Calculated properties

When PdCo8 [I4/mmm] (+2% isotropic strain within the (001) plane) is calculated with PBEsol+SOC, the computed bandgap is 0.00 eV.

We ran DD-RSH-CAM on Sr2Sn [Fm-3m] (on the lattice of Sr2Ge) and found that its computed bandgap is 0.73 eV.

We ran HSE on Sc2AlN3 [I4/mmm] (at 1.5 GPa) and found that its computed bandgap is 1.30 eV.

We ran r²SCAN0 on Ga3BAs4 [P-4m2] and found that its computed bandgap is 2.08 eV.

When Al3As2Sb [P31m] (constrained to the Ga3As2Sb lattice) is calculated with SCAN, the computed bandgap is 1.30 eV.

Measurements on unstrained KTaO3 (Pm-3m) find a band gap of 3.6 eV (powder, diffuse reflectance absorption spectroscopy). When KTaO3 [Pm-3m] (+2.4% shear strain between [001] and [110]) is calculated with r²SCAN, the computed bandgap is 2.58 eV.

We ran HSE on Fr3CsBr4I4 [Amm2] and found that its computed bandgap is 2.49 eV.

We ran PBE0 on CaSr2Br6 [R-3m] and found that its computed bandgap is 6.26 eV.

When GaAl2PSb2 [P3m1] (+2.4% isotropic strain within the (0001) plane) is calculated with GGA-PBEsol, the computed bandgap is 0.00 eV.

When Ta5Ru [Cmmm] (+3% uniaxial strain parallel to [100]) is calculated with HSE, the computed bandgap is 0.00 eV.

We ran HSE on TiPdP [P-62m] and found that its computed bandgap is 0.00 eV.

We ran GGA-PBEsol on Ba2Ag [Amm2] and found that its computed bandgap is 0.00 eV.

When KAsO3 [R-3] is calculated with evGW0@r²SCAN, the computed bandgap is 6.19 eV.

When ScZr3C [Pm-3m] is calculated with HSE, the computed bandgap is 0.00 eV.

We ran optB88-vdW on ordered LaZn0.5Cd0.5 [Pmm2] and found that its computed bandgap is 0.00 eV.

We ran HSE on Co3PdC [Pm-3m] and found that its computed bandgap is 0.00 eV.

When LaSi2 (I41/amd) is measured, the band gap is 0 eV (tetragonal, a metal, no gap). When alpha-ThSi2-type LaSi2 is calculated with HSE, the computed bandgap is 0.00 eV.

When FeVF6 [Fm-3m] (on the lattice of FeNbF6) is calculated with GGA-PBEsol, the computed bandgap is 0.00 eV.

When Sn2PbSi5 [P-42m] (-2.25% [001] uniaxial strain, lateral dimensions fixed) is calculated with r²SCAN (remark: doubtful: the gap is so narrow that the bands may be crossed or inverted), the computed bandgap is 0.05 eV.

We ran evGW@r²SCAN on ordered GaSb0.25P0.75 [P-43m] and found that its computed bandgap is 1.29 eV.

In the lab, unstrained CoB (Pnma) shows a band gap of 0 eV (a metal, no gap). When CoB [Pnma] (+1.5% biaxial strain in the (010) plane) is calculated with TM, the computed bandgap is 0.00 eV.

When unstrained TaAl3 (I4/mmm) is measured, the band gap is 0 eV (metallic, no gap). We ran HSE on D022 TaAl3 (under biaxial strain of +2% in the (001) plane, other dimensions fixed) and found that its computed bandgap is 0.00 eV.

We ran HSE on Rb3NbSeTe3 [R3m] (-2.4% isotropic strain within the (0001) plane) and found that its computed bandgap is 1.86 eV.

Experimentally, SrO (Fm-3m) has a band gap of 5.7 eV. We ran LDA on SrO [P4/nmm] and found that its computed bandgap is 3.60 eV.